Simulation summary

| Formula | Symmetry | Case | expt. | Functional | Volume per atom [Å³ per atom] |
|---|---|---|---|---|---|
| hexagonal La2O3 | P-3m1 | +0.75% uniaxial strain along [1-100] | unstrained La2O3 (Ia-3): volume 18.62 Å³/atom (diffraction) | HSE06 | 16.3 |
| BeAu2Br4 | I-42m | - | - | r2SCAN | 28.5 |
| cesium hexafluorobromate (CsBrF6) | R-3m | +1.5% biaxial strain in the (11-20) plane | unstrained CsBrF6 (R-3): volume 17.48 Å³/atom (diffraction) | PBEsol | 19.7 |
| Sc4Au4Cu3Ag | I4mm | - | - | PET-MAD-S 1.6 (machine-learned potential) | 17.2 |
| UNBr | P4/nmm | - | volume 20.61 Å³/atom (diffraction) | PBEsol | 20.4 |
| AlPd3 | Pm-3m | - | - | EAM (force field) | 15.2 |
| Cd6Te5Se | Cm | +2.25% biaxial strain in the (010) plane | - | MACE-MPA-0 (machine-learned potential) | 36.5 |
| PtNi5 | P4/mmm | - | - | HSEsol | 11.5 |